First-principles data

PBE predicts that Ni₆Al₇In₂ in #146 (under uniaxial strain of +2.4% in the [11̄00] direction, other dimensions fixed) has a DOS near EF (about ±0.4 eV) of 0.309 states/eV per atom, a strain energy of 5.536 meV atom⁻¹ and an axial stress under uniaxial loading (tensile positive) of 4.836 GPa.

PBE predicts that TeMoO₆ in #123 (P = 1.5 GPa) has a calculated energy band gap of 0.00 eV.

PBE gives Hf2TiNbN4 in Pmn21 (+2% biaxial strain in the (001) plane) a calculated energy band gap of 0.00 eV.

PBEsol+D3 predicts that silver indium ditelluride in #115 (+2.4% shear, axes [001] and [110]) has a strain energy of 0.948 meV atom⁻¹ and a shearing stress (τ) of 0.393 GPa.

PBE predicts that ScOBiS₂ in #129 (remark: doubtful: the k-points may have missed a band edge, or a crossing of bands) has an average electron effective mass of 0.22 m₀.

LDA gives aluminium nitride in #225 a Poisson's ratio (Voigt–Reuss–Hill average) of 0.151, a polycrystalline longitudinal sound velocity of 12.03 km s⁻¹, a transverse sound velocity vt of the polycrystalline aggregate of 7.711 km s⁻¹ and a Debye temperature from elastic wave velocities of 1256 K. In the lab, AlN (P63mc) shows a Poisson's ratio of 0.234 (polycrystal, ultrasonic), a longitudinal speed of sound of 10.72 km/s (ceramic, hot pressed, 1% porosity) and a transverse speed of sound of 6.396 km/s (single crystal, average of measured single-crystal elastic constants). In the lab, AlN (wurtzite, P63mc) shows a Debye temperature of 950 K (0 K, calorimetric).

PBE gives 2H-zinc(II) sulfide (-1.2% biaxial strain parallel to (112̄0)) an out-of-plane strain normal to (112̄0) of 0.999 %.

PBE predicts that manganese monosulfide in #119 (-0.75% biaxial strain parallel to (001)) has an out-of-plane strain normal to (001) of 1.037 %.